Calculated properties

CsSnAlF6 (P1) by r2SCAN meta-GGA (remark: doubtful) => calculated Eg 4.96 eV
GeSi2 (I41/amd) by GFN1-xTB (tight binding) => average volume per atom 22.8 Å³/atom
Zn3MgS2Se2 (R-3m, no. 166), in the MgCd3S2Se2 lattice by HISS => calculated direct band gap 1.099 eV
CoCN2 (R-3m, no. 166) by WC (remark: doubtful: it includes the strain energy of another functional's geometry) => formation enthalpy 0.18 eV/atom
AlNaSe2S (Cm, no. 8) by SG4 => average volume per atom 23.0 Å³/atom
Zn2Cd3Se4Te (Cm, no. 8) by HSEsol => calculated Eg 1.40 eV
Sn2NiAgPd (P3m1, no. 156) by RPA@r2SCAN => formation enthalpy -0.24 eV/atom
BaCdO2 (R-3m) by mTASK => hole conductivity effective mass (directional harmonic mean) 0.901 m₀
BaOCl (C2/m, no. 12) by r2SCAN+D3(BJ) (remark: doubtful) => hole conductivity effective mass (directional harmonic mean) 5.373 m₀
Ni2LaZnAs2 (P-3m1, no. 164) by PBEsol+DMFT => calculated Eg 0.00 eV
Ca2YGa3 (P4/mmm) by revTPSS => calculated Eg 0.00 eV
Cd2KRbAs2 (P4mm, no. 99) by HSEsol => calculated Eg 0.71 eV
Au3Cr (Pm-3m, no. 221) by AM05 => formation enthalpy 0.11 eV/atom
InCd2AgS4 (I-42m, no. 121), pressurized to 1.5 GPa by r2SCAN meta-GGA => average volume per atom 24.4 Å³/atom
stannite SnHgCu2Te4 by DFT (PBEsol) => formation enthalpy -0.12 eV/atom
PbCl2F (I4/mmm) by HSE06 hybrid DFT => CBM effective mass 0.29 m₀
Ga2AlNP2 (Imm2) by N12 => hole conductivity effective mass (directional harmonic mean) 0.278 m₀, VRH shear modulus G 62.00 GPa, Hill-averaged Young's modulus 156.8 GPa, VRH Poisson's ratio 0.265, empirically estimated Vickers hardness 9.363 GPa
Si2AsN3 (P2_1, no. 4) by DFT (PBEsol) (remark: doubtful) => CBM effective mass 0.67 m₀
CdMgTe2 (P-4m2, no. 115), +1.2% isotropic strain within the (001) plane by HSE06 hybrid DFT => average volume per atom 34.7 Å³/atom
ScTiMo4 (F-43m) by PET-MAD-S 1.6 (machine-learned potential) => min. optical phonon freq. at Γ (imag. as negative) 170.0 cm⁻¹
MoRu2Ni (P-6m2) by r2SCAN meta-GGA => bulk resistivity at room temperature 29.4 micro-ohm cm
hcp Au (P6_3/mmc, no. 194), -1% axial strain in the [11-20] direction by r2SCAN+D3(BJ) => average volume per atom 17.2 Å³/atom; vs measured: unstrained Au (P63/mmc): volume = 17.77 Å³/atom (diffraction)
PtPd2Fe (P4/mmm, no. 123) by EAM (force field) => ω_max(Γ) of the simulation cell 242.0 cm⁻¹, mixing enthalpy with respect to Pm-3m FePt3 and Pm-3m FePd3 40.48 meV per atom
AuPtRhLu (Pmmm, no. 47) by HISS => calculated Eg 0.00 eV
wurtzite AlN (P6_3mc, no. 186), +0.5% axial strain in the [0001] direction by HSE06+BSE => refractive index at 589 nm including excitonic effects 2.211; vs measured: unstrained AlN (P63mc): refractive index = 2.15 (at 413.3 nm)
Au3RhIr2Fe6 (C2/m, no. 12) by DFT (PBEsol) => N(E) within ~0.4 eV of EF 0.865 states/eV per atom, near-EF spin polarization -21.76 %, VRH shear modulus G 94.29 GPa, Hill-averaged Young's modulus 246.0 GPa, ω_max(Γ) of the simulation cell 252.5 cm⁻¹, maximum site-projected spin moment 2.870 μ_B
Au2Cs3Br (P4/mmm, no. 123) by DFT (PBEsol) => hole conductivity effective mass (directional harmonic mean) 0.323 m₀, VRH shear modulus G 8.90 GPa, Hill-averaged Young's modulus 22.31 GPa, stiffness matrix element C11 25.48 GPa, stiffness matrix element C12 9.90 GPa
ZnCd4SeTe4 (I-4m2, no. 119) by vdW-DF (remark: without LO-TO splitting) => highest phonon wavenumber at q = 0 (without LO–TO splitting) 182 cm⁻¹
NiNbHf (Ima2, no. 46), in the TaNbNi lattice by DFT (PBEsol) => bulk resistivity at room temperature 48.3 micro-ohm cm
Hg2Cd2S3Se (Pmm2, no. 25) by DD-RSH-CAM => calculated direct band gap 1.239 eV
Ni2In2Sb (P-3m1) by DFT (PBEsol) => min. optical phonon freq. at Γ (imag. as negative) 86.09 cm⁻¹
CdGa4P4S (R3m) by optB86b-vdW+U => calculated direct band gap 1.407 eV